Calculated properties

When AgPd2S3 in P-3m1 is calculated with DFT (r2SCAN), the cell volume per atom is 18.4 Å³ per atom.

When Ba(BF4)F in P3 is calculated with r2SCAN+rVV10, the cell volume per atom is 13.4 Å³ per atom.

When K3BAs2 in C2/c is calculated with DFT (r2SCAN), the cell volume per atom is 31.1 Å³ per atom.

When LiPt2Al in I4/mmm is calculated with DFT (r2SCAN), the cell volume per atom is 13.3 Å³ per atom.

We ran r2SCAN+rVV10 on Pb2(NO3)F3 in Cm and found that its cell volume per atom is 15.0 Å³ per atom.

We ran r2SCAN+rVV10 on Ba3Zr2S7 in I4/mmm and found that its cell volume per atom is 26.6 Å³ per atom. In experiments on it, the volume is 26.55 Å³/atom (295 K, diffraction).

We ran DFT (r2SCAN) on PaNiGa2 in Cmcm and found that its cell volume per atom is 17.1 Å³ per atom.

We ran r2SCAN+rVV10 on Na2CeSe3 in Cmmm and found that its cell volume per atom is 28.2 Å³ per atom.

When LaCoSi in P4/nmm is calculated with DFT (r2SCAN), the cell volume per atom is 20.2 Å³ per atom.

We ran r2SCAN+rVV10 on NaAlSiO4 in P1 and found that its cell volume per atom is 13.7 Å³ per atom. In the lab, NaAlSiO4 (P32) shows a volume of 13.44 Å³/atom (300 K, diffraction).

We ran DFT (r2SCAN) on SrPd3Zn2 in P6/mmm and found that its cell volume per atom is 18.2 Å³ per atom.

We ran r2SCAN+rVV10 on AgCdSb in F-43m and found that its cell volume per atom is 23.7 Å³ per atom.

When silver telluride in Cmcm is calculated with hybrid DFT (HSE06), the cell volume per atom is 28.4 Å³ per atom. In experiments on Ag2Te (P21/c), the volume is 22.58 Å³/atom (295 K, diffraction).

When Na4Li2W3O12 in C2/c is calculated with DFT (r2SCAN), the cell volume per atom is 11.9 Å³ per atom.

We ran DFT-PBE on LaCuZnP2 in P3m1 and found that its cell volume per atom is 19.5 Å³ per atom.

We ran DFT-PBEsol on Li4BaAl in R-3m and found that its cell volume per atom is 25.1 Å³ per atom.

We ran r2SCAN+rVV10 on Rb2NiP2 in Cmcm and found that its cell volume per atom is 26.2 Å³ per atom.

We ran optB86b-vdW on In3NbS2 in P-3m1 and found that its cell volume per atom is 22.7 Å³ per atom.

When RbF3 in Pnnm is calculated with r2SCAN+rVV10, the cell volume per atom is 18.5 Å³ per atom.

We ran DFT (r2SCAN) on NbC in R-3m and found that its cell volume per atom is 11.6 Å³ per atom. In the lab, NbC (Fm-3m) shows a volume of 11.16 Å³/atom (diffraction).

We ran DFT (r2SCAN) on spinel magnesium indium selenide and found that its cell volume per atom is 26.0 Å³ per atom.

When AuTh2N2 in I4/mmm is calculated with DFT-PBEsol, the cell volume per atom is 20.0 Å³ per atom.

We ran r2SCAN+D4 on Li2BiSeBr3 in R3m and found that its cell volume per atom is 28.1 Å³ per atom.

When K2OsNCl5 in Pnma is calculated with r2SCAN+rVV10, the cell volume per atom is 23.7 Å³ per atom. In experiments on it, the volume is 24.82 Å³/atom (diffraction).

We ran DFT (r2SCAN) on Ta6AuIn in Pm-3 and found that its cell volume per atom is 18.1 Å³ per atom.

When Ni2MnO4 in Cmmm is calculated with DFT (r2SCAN), the cell volume per atom is 10.0 Å³ per atom.

We ran r2SCAN+rVV10 on Ba2GeP in Pnma and found that its cell volume per atom is 34.7 Å³ per atom.

When Rb2TeI2Cl4 in P-1 is calculated with r2SCAN+rVV10, the cell volume per atom is 34.4 Å³ per atom.

When B2 thallium bromide is calculated with DFT (r2SCAN), the cell volume per atom is 31.9 Å³ per atom. Experiment gives it a volume of 31.52 Å³/atom (diffraction).

We ran DFT (r2SCAN) on Bi2GaReO8 in Pm and found that its cell volume per atom is 15.4 Å³ per atom.

We ran DFT (r2SCAN) on Bi12ThO20 in I23 and found that its cell volume per atom is 16.5 Å³ per atom.

When SrHf(BO3)2 in R-3 is calculated with DFT (r2SCAN), the cell volume per atom is 12.1 Å³ per atom.